Benchmark for Tl2S5 (P212121)

Volume: calculated: r2SCAN+rVV10 25.69 Å³/atom | measured: 25.97 Å³/atom (diffraction)
Density: calculated: r2SCAN+rVV10 5.25 g/cm³ | measured: 5.19 g/cm³ (orthorhombic)